* Ga3NO3 (P63/m), (0001) surface, 7.8 Å film: PBE+D3(BJ) ionization potential 5.32 eV
* MgCdCl4 (C2/m), sheet, 2 layers: r2SCAN ionization potential 8.28 eV
* mercury telluride (P3_221), (10-10) slab, 13.0 Å thin film: PBEsol ionization potential 4.90 eV [measured: HgTe (F-43m): ionisation energy 5.5 eV (photoelectric threshold)]
* yttrium cobaltite (R-3c), (11-20) slab, 5.3 Å thin film: LDA ionization potential 5.21 eV
* InB2N3 (R-3c), free-standing 2D crystal, 3-layer slab: LDA ionization potential 5.81 eV
* B1 lead sulfide, (001) slab, 12.0 Å thin film: PBE ionization potential 4.51 eV [measured: PbS (Fm-3m): ionisation energy 5 eV (photoemission threshold)]
* ZnSnBr6 (R3), free-standing 2D crystal, 1-layer-thick film: PBE+D3 ionization potential 7.22 eV
* MnP2SnS6, free-standing 2D crystal: PBE ionization potential 5.24 eV
* rhombohedral Bi2Se3 (R-3m), sheet, 3 layers: LDA ionization potential 5.84 eV
* ferroelectric lithium tantalate (R3c), (11-20) slab, 10.4 Å thin film: r2SCAN ionization potential 6.98 eV
* SnGeSTe (Cm), (010) slab, 6.3 Å thin film: WC ionization potential 4.64 eV
* KAgSiO3 (C2/c), (001) slab, 5.0 Å thin film: PBEsol ionization potential 4.41 eV
* gallium(II) sulfide, Sb at the S position in a sheet, 1/18 substitution: PBE (remark: doubtful) ionization potential 5.84 eV
* HfTiS4 (P2/m), free-standing 2D crystal, 2-layer slab: LDA ionization potential 6.19 eV
* WSSe (Cm), free-standing 2D crystal, 1-layer-thick film: rev-vdW-DF2 ionization potential 5.56 eV
* Hf2ZrS3Se3, free-standing 2D crystal: WC (remark: doubtful) ionization potential 5.81 eV
* In2GaAs3 (I-4m2), (100) slab, 6.3 Å thin film: PBEsol ionization potential 4.89 eV
* zinc telluride, (110) slab, 10.9 Å thin film: PBE ionization potential 5.19 eV [measured: ionisation energy 5.76 eV ((110) face)]
* sodium niobate (R3c), (11-20) slab, 8.2 Å thin film: PBEsol ionization potential 7.14 eV
* ZrPtS2Se2 (Pm), free-standing 2D crystal, 2-layer slab: PBE0@PBE (remark: doubtful) ionization potential 6.32 eV
* CdZnO2 (Cm), (010) slab, 8.5 Å thin film: r2SCAN ionization potential 5.94 eV
* indium nitride, (11-20)-oriented film, roughly 7 angstroms thick: r2SCAN ionization potential 5.53 eV
* SnGeSi (Ima2), (100) slab, H-terminated 8.2 Å slab: RPBE ionization potential 4.45 eV
* AlBAsSb (R3m), (11-20) slab, 3.9 Å thin film: r2SCAN ionization potential 5.42 eV